Calculations on Al2BaHfO6 (P4/mmm, No. 123) with MACE-MPA-0 (machine-learned potential) (remark: without LO-TO splitting) yield a top optical phonon of 842 cm-1.

Calculations on Al4GaP4Sb (Cm) (-4.5% biaxial strain in the (001) plane) with PBE yield a volume of 21 Å³/atom.

With vdW-DF-cx, we obtain for BGaNSb (P-6m2, No. 187) (remark: doubtful) a density of states within about 0.2 eV of the Fermi level of 0.043 states/eV per atom.

Calculations on paraelectric lithium niobate (R-3c, No. 167) with WC (remark: doubtful: it includes the strain energy of another functional's geometry) yield an energy of formation of -2.6 eV/atom. As measured, LiNbO3 (hexagonal, R3c) has a formation enthalpy of -1365.2 kJ/mol, or -2.8299 eV/atom (298 K).

With SevenNet-0 (machine-learned potential), we obtain for PdAuAg6 (P4/mmm) (remark: without LO-TO splitting) a top optical phonon of 156 cm-1.

With PBEsol, we obtain for wurtzite gallium nitride (P6_3mc, No. 186) (+2% [0001] uniaxial strain, lateral dimensions fixed) (remark: without LO-TO splitting) a top optical phonon of 652 cm-1. In experiments on unstrained GaN (P63mc), the highest zone-centre phonon is 692 cm⁻¹ (300 K, inelastic x-ray scattering).

Calculations on pyrochlore iridate Nd2Ir2O7 ((001)-plane biaxial strain: +1.5%) with PBE yield a largest spin moment on one atom of 2.822 μB, an energy relative to the unstrained cell of 4.455 meV/atom and a mean in-plane stress, positive in tension of 3.781 GPa. Experiment gives unstrained Nd2Ir2O7 (pyrochlore, Fd-3m) an ordered moment of 2.4 μB (powder, for Nd, neutron scattering).

With PBEsol, we obtain for ordered Hf0.5Ti0.5TaSi4 (Pm, No. 6) ((001)-plane biaxial strain: -1.2%) a density of states within about 0.4 eV of the Fermi level of 0.407 states/eV per atom.

Calculations on lead sulfide (Cmcm, No. 63) with rev-vdW-DF2 (remark: doubtful) yield a mean electron mass of 0.17 m_e. Measurements on PbS (halite, Fm-3m) find an electron mass of 0.16 m_e.

With PBEsol, we obtain for C5Si3Ti2 (P3m1, No. 156) (-1% [0001] uniaxial strain) a lowest optical phonon at the zone centre (negative if imaginary) of 91.53 cm⁻¹.

Calculations on ordered Hf0.5Ti0.5SiC2 (P3m1, No. 156) ((0001)-plane biaxial strain: -1.5%) with PET-OMAD-S (machine-learned potential) yield an energy relative to the unstrained cell of 5.875 meV/atom and a mean in-plane stress, positive in tension of -5.317 GPa.

Calculations on ordered CuInSe1.5S0.5 (C2, No. 5) (-0.8% [010] uniaxial strain) with PBE yield a lattice constant a of 13.04 Å, a lattice constant b of 5.738 Å, a lattice constant c of 5.807 Å, a density of 5.336 g/cm³, a mean distance to the nearest neighbour of 2.414 Å and a shortest distance from Cu to its first shell of neighbours of 2.288 Å.

With PBEsol+D3(BJ), we obtain for orthorhombic silicon diselenide (ε_biax = +3% in the (100) plane, all other strains zero) a calculated smallest direct gap of 2.046 eV.

With PBEsol, we obtain for a two-dimensional structure of CPbSSi (remark: doubtful) an ionization energy of 4.5 eV.

With PET-OMAD-S (machine-learned potential), we obtain for Ti2Pd3 (Cmcm) an energy of formation of -0.6 eV/atom.

With PBEsol, we obtain for O6SeSr2Te (Pm, No. 6) an energy of formation of -2.0 eV/atom.

With PBEsol, we obtain for manganese monosilicide (P6_3/mmc, No. 194) a net moment of 1.2 μB/atom. In the lab, MnSi (phase not stated) shows a saturation moment per atom of 0.2 μB (spontaneous moment from magnetization).

With PBEsol, we obtain for a two-dimensional structure of S4Se2W3 (+1.5% equibiaxial in-plane strain) a calculated band gap of 1.6 eV.

Calculations on HfO4Sn (I4_1/a, No. 88) with PBEsol yield a volume of 11 Å³/atom.

Calculations on SiSn (Pm-3m) with GFN1-xTB (tight binding) yield an energy relative to the P-3m1 structure of -68.64 meV/atom.

With PBE+D3(BJ), we obtain for ordered GaP0.2As0.8 (R3m, No. 160) ((0001)-plane biaxial strain: +0.5%) a hole mass (harmonic mean over directions) of 0.094 m_e.

With PBE, we obtain for CsCl-type cobalt aluminide (remark: doubtful) a mean Fermi velocity of 2.929 10⁵ m/s.

Calculations on ordered Sn0.25Ge0.125Si0.625 (Cm, No. 8) with LAK yield a calculated smallest direct gap of 0.306 eV.

With PBEsol, we obtain for AgAu2 (Immm, No. 71) ((001)-plane biaxial strain: -1.5%) a volume of 17 Å³/atom.

With PBE, we obtain for MgO7Zn6 (C2/m, No. 12) (remark: doubtful) a hole mass (harmonic mean over directions) of 0.873 m_e.

Calculations on ordered Ba0.5Sr0.5TiO3 (Fm-3m, No. 225) ((001)-plane biaxial strain: +1.2%) with PBEsol yield a mean electron mass of 0.57 m_e.

Calculations on ordered SrHf0.5Zr0.5O3 (I4/m, No. 87) with PW91 yield a volume of 14 Å³/atom.

With r2SCAN, we obtain for W2GeSi3 (Amm2) (+1.5% biaxial strain in the (100) plane) a density of states within about 0.2 eV of the Fermi level of 0.096 states/eV per atom.

With HSE06@PBE, we obtain for a sheet of BiGaSe2Te (remark: doubtful) an electron affinity of 5.1 eV.

Calculations on NbSSe (R3m, No. 160) with rev-vdW-DF2 yield a density of states within about 0.2 eV of the Fermi level of 0.893 states/eV per atom and a mean Fermi velocity of 2.308 10⁵ m/s.

Calculations on Bi4I4SSe3 (Pm, No. 6) with PET-MAD-S 1.6+D3(BJ) (machine-learned potential) yield a lowest optical phonon at the zone centre (negative if imaginary) of 24.91 cm⁻¹.

Calculations on a sheet of V2O5 (+1.5% biaxial strain in its plane) with HSEsol yield an ionization energy of 9.8 eV.